Calculations on BaAl2O4 in P21/m with hybrid DFT (HSE06) yield a theoretical band gap of 5.15 eV. When BaAl2O4 (P63) is measured, the optical gap is 6.5 eV (roughly, at 10 K, by ultraviolet excitation spectroscopy, on a powder). Calculations on La2Pd6Al in R-3m with DFT (PBEsol) yield a theoretical band gap of 0.00 eV. Calculations on a (010)-oriented surface of double perovskite TiNiLa$_2$O$_6$ (slab thickness = 5.5 Å) with optPBE-vdW yield a theoretical band gap of 0.57 eV. Calculations on a (010)-oriented surface of Sc$_6$Te$_2$Se in C2/m (slab thickness = 7.6 Å) with DFT (r2SCAN) yield a theoretical band gap of 0.00 eV. With WC, we obtain for a (10$\bar{1}$0)-oriented surface of magnesium yttrium copper germanide (Mg$_3$Y$_3$CuGe$_2$) in P$\bar{6}$2m (slab thickness = 6.2 Å) a theoretical band gap of 0.00 eV. Calculations on the (100) surface of NbW4Mo in C2/m (7.8 Å film) with DFT (r2SCAN) yield a theoretical band gap of 0.00 eV. Calculations on a (100)-oriented surface of cesium lithium antimonide (CsLi$_2$Sb) in Pmmn (slab thickness = 4.8 Å) with hybrid DFT (HSE06) yield a theoretical band gap of 1.42 eV. Calculations on a (10$\bar{1}$1)-oriented surface of strontium magnesium hydride (SrMg$_2$H$_6$) in P$\bar{3}$1m (slab thickness = 10.0 Å) with hybrid DFT (HSE06) yield a theoretical band gap of 4.14 eV. With DFT (LDA), we obtain for Ge$_5$Te$_6$ in C2/m a theoretical band gap of 0.00 eV. Calculations on chalcopyrite SnCdSb$_2$ with r²SCAN+SOC (remark: doubtful: so small a gap may close between the k-points) yield a theoretical band gap of 0.02 eV. Calculations on ZnLaPS in R$\bar{3}$m with HISS yield a theoretical band gap of 1.23 eV. Calculations on platinum tin tungsten sulfide (PtSnWS$_6$) in C2 with hybrid DFT (HSE06) yield a theoretical band gap of 0.55 eV. With r²SCAN+rVV10, we obtain for a (010)-oriented surface of intermetallic PdNiAu$_2$Sn$_6$ in P2$_1$/c (slab thickness = 6.4 Å) a theoretical band gap of 0.00 eV. With hybrid DFT (HSE06), we obtain for the (100) surface of Ag8In in I4/mmm (8.7 Å film) a theoretical band gap of 0.00 eV. With HSE12s, we obtain for a (100)-oriented surface of cesium strontium chloride (CsSrCl$_3$) in P4/mbm (slab thickness = 7.8 Å) a theoretical band gap of 6.18 eV. With hybrid DFT (HSE06), we obtain for a (100)-oriented surface of rubidium nickel chloride (Rb$_2$NiCl$_5$) in I4mm (slab thickness = 10.5 Å) a theoretical band gap of 1.73 eV. With hybrid DFT (HSE06), we obtain for intermetallic Rb$_3$NaAu$_2$Bi$_2$ in Pm a theoretical band gap of 1.04 eV. Calculations on a (10$\bar{1}$0)-oriented surface of zirconium cobalt carbide (ZrCoC) in P$\bar{6}$2m (slab thickness = 15.4 Å) with DFT (PBEsol) yield a theoretical band gap of 0.00 eV. Calculations on SnWMoS6 in Cm with HSE06+D3(BJ) yield a theoretical band gap of 0.93 eV. Calculations on a (111)-oriented surface of intermetallic ZrCd$_3$ in Pm$\bar{3}$m (slab thickness = 7.5 Å) with TM yield a theoretical band gap of 0.00 eV. With hybrid DFT (HSE06), we obtain for Ta3MoSi2 in Fmm2 a theoretical band gap of 0.00 eV. With hybrid DFT (HSE06), we obtain for intermetallic Ti$_3$WNi$_2$ in P4/mmm a theoretical band gap of 0.00 eV. With HISS+SOC, we obtain for a (110)-oriented surface of Ba$_4$P$_2$O in Cmce (slab thickness = 16.2 Å) a theoretical band gap of 1.62 eV. With DFT (PBEsol), we obtain for a (001) film of MoIrAl (about 11 Å thick ({10-10} on the underlying hexagonal axes)) a theoretical band gap of 0.00 eV.